DFT results

In experiments on PbTiO3 (P4mm), the volume is 12.66 Å³/atom (90 K, diffraction).
Q: What does vdW-DF give for macedonite (PTO) (remark: doubtful: it relaxed to a cell whose proportions differ from the given one's by over 8%)?
A: The volume is 14.7 Å³ per atom.

Task: estimate the DFT (r2SCAN) result for TaNbAs2 (space group Imm2) (-1% biaxial strain in the (001) plane).
Answer: volume 17.3 Å³ per atom

Task: estimate the DFT (PBEsol) result for Mg2CdZnO4 (space group Pm).
Answer: volume 12.9 Å³ per atom

In experiments on CuAl (C2/m), the volume is 14.03 Å³/atom (diffraction).
Q: What does DFT (PBEsol) give for CuAl (space group Pm-3m)?
A: The volume is 13.0 Å³ per atom.

In the lab, Zn3Mn (Pm-3m) shows a volume of 14.38 Å³/atom (diffraction).
Q: What does PET-OMat-S (machine-learned potential) give for Zn3Mn (space group Pm-3m) (remark: not the ground state)?
A: The volume is 12.9 Å³ per atom.

Task: estimate the DFT (LDA) result for Cd3HgS3Se (space group P3m1).
Answer: volume 25.3 Å³ per atom

As measured, unstrained K2NaAlF6 (Fm-3m) has a volume of 13.36 Å³/atom (diffraction).
Task: estimate the PET-OMat-S (machine-learned potential) result for elpasolite (dipotassium sodium hexafluoroaluminate) (+2% equibiaxial strain in (110)).
Answer: volume 14.5 Å³ per atom

Task: estimate the PET-OMat-S+D3(BJ) (machine-learned potential) result for In3Ga2AlAs6 (space group P3m1).
Answer: volume 25.7 Å³ per atom

Task: estimate the rVV10 result for SnGeSeTe (space group R3m).
Answer: volume 29.3 Å³ per atom

Measurements on unstrained GaN (P63mc) find a volume of 11.52 Å³/atom (diffraction).
Task: estimate the DFT (PBEsol) result for wurtzite GaN (space group P63mc) (+3% biaxial strain in the (0001) plane).
Answer: volume 12.3 Å³ per atom

Q: What does WC give for RuCu3 (space group Pmmm)?
A: The volume is 12.1 Å³ per atom.

Q: What does PBE+D3(BJ) give for Ge2CO2 (space group I-4m2)?
A: The volume is 12.2 Å³ per atom.

Task: estimate the PBE+U result for InCo3Ga2O9 (space group Cmcm).
Answer: volume 10.9 Å³ per atom

Q: What does r²SCAN+rVV10 give for PbZnO2 (space group P4mm)?
A: The volume is 16.1 Å³ per atom.

Task: estimate the PET-OMat-S (machine-learned potential) result for Mn2Ir4HgGe (space group R-3m) (-3% equibiaxial strain in (0001)).
Answer: volume 14.7 Å³ per atom

Task: estimate the PET-OMat-S (machine-learned potential) result for MnCoGe (space group P63/mmc) (+1% equibiaxial strain in (0001)).
Answer: volume 12.5 Å³ per atom

Task: estimate the MACE-MPA-0 (machine-learned potential) result for BaAl2HfO6 (space group R32).
Answer: volume 11.2 Å³ per atom

When CrSb (P63/mmc) at ambient pressure is measured, the volume is 19.88 Å³/atom (diffraction).
Task: estimate the DFT (PBEsol) result for chromium antimonide (space group Pnma) (at 10 gigapascals).
Answer: volume 17.4 Å³ per atom

Q: What does DFT (PBEsol) give for NaSeH (space group Pbcm)?
A: The volume is 18.7 Å³ per atom.

Q: What does DFT (LDA) give for PbSiBi2 (space group R3m)?
A: The volume is 32.4 Å³ per atom.

Q: What does r²SCAN+D3(BJ) give for Ga4SeS3 (space group P3m1)?
A: The volume is 22.4 Å³ per atom.

Task: estimate the DFT (r2SCAN) result for MoSiC2 (space group P3m1) (+1% equibiaxial strain in (10-10)).
Answer: volume 11.8 Å³ per atom

Task: estimate the EAM (force field) result for Fe3Ni2 (space group P4/mmm) (-1.2% biaxial strain in the (001) plane).
Answer: volume 10.5 Å³ per atom

Q: What does GFN1-xTB (tight binding) give for SnGeSi4 (space group Imm2)?
A: The volume is 23.9 Å³ per atom.